Simulation summary

- KVS2 (I-42d, #122): DFT-PBE largest site-resolved magnetic moment 1.64 Bohr magnetons, net magnetization 0.22 T, abs((N_↑ − N_↓)/(N_↑ + N_↓)) at EF 100 %, energy of the lowest non-ferromagnetic order relative to the ferromagnetic state 64.7 meV per magnetic atom
- RbMn2P2 (I4/mmm, #139): DFT (r2SCAN) largest site-resolved magnetic moment 3.48 Bohr magnetons, net magnetization 0.00 T, abs((N_↑ − N_↓)/(N_↑ + N_↓)) at EF 0.0 %, energy of the lowest non-ferromagnetic order relative to the ferromagnetic state -278 meV per magnetic atom
- MoFeAl4 (F222): DFT (r2SCAN) largest site-resolved magnetic moment 2.33 Bohr magnetons, net magnetization 0.27 T, abs((N_↑ − N_↓)/(N_↑ + N_↓)) at EF 90 %, energy of the lowest non-ferromagnetic order relative to the ferromagnetic state 123 meV per magnetic atom
- NiZr(BO3)2 (R-3, #148): DFT-PBE largest site-resolved magnetic moment 1.60 Bohr magnetons, net magnetization 0.00 T, energy of the lowest non-ferromagnetic order relative to the ferromagnetic state -4 meV per magnetic atom
- Mn2GaC MAX phase (P63/mmc): DFT (r2SCAN) largest site-resolved magnetic moment 2.38 Bohr magnetons, net magnetization 0.00 T, abs((N_↑ − N_↓)/(N_↑ + N_↓)) at EF 0.0 %, energy of the lowest non-ferromagnetic order relative to the ferromagnetic state -21 meV per magnetic atom; vs observed: Mn2GaC (P63/mmc): ordered moment = 1.51 μB (film, 150 nm, for Mn, 300 K, neutron diffraction)
- Mn(SeO3)2 (P21/c): r2SCAN+rVV10 largest site-resolved magnetic moment 2.47 Bohr magnetons, net magnetization 0.00 T, energy of the lowest non-ferromagnetic order relative to the ferromagnetic state -1 meV per magnetic atom
- LiEuHfF7 (Cmcm, #63): DFT (r2SCAN) (remark: the magnetic order is undecided) largest site-resolved magnetic moment 6.85 Bohr magnetons, net magnetization 0.63 T, energy of the lowest non-ferromagnetic order relative to the ferromagnetic state 0.0 meV per magnetic atom
- manganese distannide (I4/mcm, #140): DFT (r2SCAN) largest site-resolved magnetic moment 3.58 Bohr magnetons, net magnetization 0.00 T, abs((N_↑ − N_↓)/(N_↑ + N_↓)) at EF 0.0 %, energy of the lowest non-ferromagnetic order relative to the ferromagnetic state -78 meV per magnetic atom; vs observed: ordered moment = 2.36 μB (CuAl2 (C16) type, for Mn, 77 K, neutron diffraction)
- ScCo3 (Pm-3m, #221): DFT (r2SCAN) largest site-resolved magnetic moment 1.52 Bohr magnetons, net magnetization 0.86 T, abs((N_↑ − N_↓)/(N_↑ + N_↓)) at EF 86 %, energy of the lowest non-ferromagnetic order relative to the ferromagnetic state 124 meV per magnetic atom
- BaFeO3 (P63mc, #186): r2SCAN+U largest site-resolved magnetic moment 3.78 Bohr magnetons, net magnetization 0.00 T, energy of the lowest non-ferromagnetic order relative to the ferromagnetic state -21 meV per magnetic atom; vs observed: BaFeO3 (cubic perovskite, Pm-3m): saturation moment per atom = 0.7 μB (powder, in a saturating field, magnetisation)
- Sr3Mn4Si2As2 (I4/mmm, #139): DFT (r2SCAN) largest site-resolved magnetic moment 3.87 Bohr magnetons, net magnetization 0.00 T, abs((N_↑ − N_↓)/(N_↑ + N_↓)) at EF 0.0 %, energy of the lowest non-ferromagnetic order relative to the ferromagnetic state -334 meV per magnetic atom
- Li5Fe3O8 (R-3m, #166): r2SCAN+U largest site-resolved magnetic moment 3.95 Bohr magnetons, net magnetization 0.25 T, abs((N_↑ − N_↓)/(N_↑ + N_↓)) at EF 0.0 %, energy of the lowest non-ferromagnetic order relative to the ferromagnetic state -10 meV per magnetic atom